Simulation summary

Formula & Space group & Method & Remark & Highest-frequency Γ mode without LO–TO splitting [cm-1] & experiment \\
\hline
tetragonal RbCs2I3 & I4/mmm & DFT-PBEsol & without LO-TO splitting & 70 & - \\
rhombohedral TiBaO3 & - & DFT-PBEsol & without LO-TO splitting & 512 & highest zone-centre phonon = 522 cm⁻¹ (single crystal, Raman scattering) \\